Simulation summary

DFT (r2SCAN) run on SnRb2H6 in Fm-3m, #225 finished: density = 3.15 g/cm³, energy above competing phases = 79 meV/atom, cohesive energy = 2.15 eV/atom
DFT (r2SCAN) run on AlCuCs2F6 in P4/mmm, #123 finished: volume = 16 Å³/atom
r2SCAN+rVV10 run on γ-palladium chloride finished: volume = 22 Å³/atom; vs measured: PdCl2 (Pnnm): volume 23.33 Å³/atom (diffraction)
hybrid DFT (HSE06) run on Y2Ca2S5 in Cmcm, #63 finished: calculated band gap = 2.5 eV